First-principles data

SiGe (R-3m)
functional: DFT (PBE)
cell volume per atom: 22.1 Å³/atom

monoclinic GeSi7 (#8), starting from the monoclinic Cm structure
functional: SevenNet-0 (machine-learned potential)
cell volume per atom: 20.8 Å³/atom

monoclinic Sn2Sb2Se5 (#8), -3% [100] uniaxial strain
functional: DFT-LDA
cell volume per atom: 26.4 Å³/atom

rhombohedral Al2Ga2PAs3 (#160)
functional: MACE-MPA-0 (machine-learned potential)
cell volume per atom: 22.8 Å³/atom

Ta (Im-3m), +1.5% biaxial strain in the (001) plane
functional: RPBE
cell volume per atom: 18.8 Å³/atom
experimental value: unstrained Ta (Im-3m): volume = 18.06 Å³/atom (diffraction)

HfTi3N4 (Cmmm), +2% biaxial strain in the (100) plane
functional: PET-OMat-S (machine-learned potential)
cell volume per atom: 10.5 Å³/atom

tetragonal Sr2Ti2P2OF2 (#139)
functional: BLYP
cell volume per atom: 18.1 Å³/atom

rhombohedral SnSb2Se2Te2 (#166), (0001) biaxial strain, ε = +0.8%
functional: DFT (PBEsol)
cell volume per atom: 27.9 Å³/atom

fluorite-type strontium chloride (#225), (001) biaxial strain, ε = +2%
functional: r2SCAN+D3(BJ)-ATM
cell volume per atom: 29.0 Å³/atom
experimental value: unstrained SrCl2 (Fm-3m): volume = 28.30 Å³/atom (diffraction)

L10 NiFe (#123)
functional: r2SCAN meta-GGA
cell volume per atom: 11.2 Å³/atom
experimental value: volume = 11.49 Å³/atom (diffraction)

diamond-cubic Ge (Fd-3m), at 3 GPa
functional: CHGNet 0.3.0 (machine-learned potential)
cell volume per atom: 23.0 Å³/atom
experimental value: Ge (Fd-3m) at ambient pressure: volume = 22.63 Å³/atom (298 K, diffraction)

cubic CdSc2O4 (#227)
functional: MACE-MPA-0 (machine-learned potential)
cell volume per atom: 13.3 Å³/atom

monoclinic Ta3Ti2C5 (#12)
functional: DFT (PBEsol)
cell volume per atom: 10.5 Å³/atom

δ-titanium nitride, (001) biaxial strain, ε = -1.5%
functional: AM05
cell volume per atom: 9.1 Å³/atom
experimental value: unstrained TiN (Fm-3m): volume = 9.49 Å³/atom (diffraction)

PdNiSi (P3m1)
functional: SevenNet-l3i5 (machine-learned potential)
cell volume per atom: 13.2 Å³/atom

orthorhombic Ni3Pd3Sn2 (#25)
functional: DFT (PBE)
cell volume per atom: 14.9 Å³/atom

trigonal VSn2Se6 (#164)
functional: DFT-LDA
cell volume per atom: 22.7 Å³/atom

trigonal Cd2PCl (#156)
functional: r2SCAN meta-GGA
cell volume per atom: 28.1 Å³/atom

TiWAl6 (P4/mmm)
functional: DFT (PBE)
cell volume per atom: 15.5 Å³/atom

orthorhombic AgCu3Ni2Sn2 (#38), at p = 16 GPa
functional: SCAN
cell volume per atom: 12.9 Å³/atom

cubic double perovskite Sr2GaSbO6
functional: DFT (PBEsol)
cell volume per atom: 12.2 Å³/atom

zinc-blende GaSb (F-43m)
functional: DFT (PBE)
cell volume per atom: 30.0 Å³/atom

Al2O3 (R3m), -0.75% biaxial strain in the (0001) plane
functional: revTPSS
cell volume per atom: 9.1 Å³/atom
experimental value: unstrained Al2O3 (R-3c): volume = 8.47 Å³/atom (diffraction)

CuAl2-type CrSb2 (I4/mcm), spins alternating (100) planes
functional: DFT (PBE)
cell volume per atom: 20.2 Å³/atom
experimental value: CrSb2 (Pnnm): volume = 22.59 Å³/atom (diffraction)

monoclinic ZrPtSe4 (#10), at p = 1.5 GPa
functional: PET-OMAD-S+D3(BJ) (machine-learned potential)
cell volume per atom: 20.0 Å³/atom

tetragonal Ba2MnFeO6 (#123), (001) biaxial strain, ε = +3%
functional: PET-OMat-S (machine-learned potential)
cell volume per atom: 13.5 Å³/atom

rhombohedral Ti5RuAlC3 (#160)
functional: DFT (PBE)
cell volume per atom: 12.8 Å³/atom

cubic NaHg2 (#227)
functional: DFT (PBEsol)
cell volume per atom: 25.1 Å³/atom
experimental value: NaHg2 (P6/mmm): volume = 23.58 Å³/atom (diffraction)

ScAlN2 (R-3m), +1.2% biaxial strain in the (10-10) plane
functional: MACE-MPA-0 (machine-learned potential)
cell volume per atom: 10.2 Å³/atom

monoclinic InGaAlAs3 (#8), +1% [001] uniaxial strain
functional: SevenNet-l3i5 (machine-learned potential)
cell volume per atom: 25.7 Å³/atom

Ce2GaScO6 (P4/mmm), at 10 GPa
functional: MACE-MPA-0 (machine-learned potential)
cell volume per atom: 11.9 Å³/atom

half-Heusler YPdBi (F-43m)
functional: vdW-DF2
cell volume per atom: 27.9 Å³/atom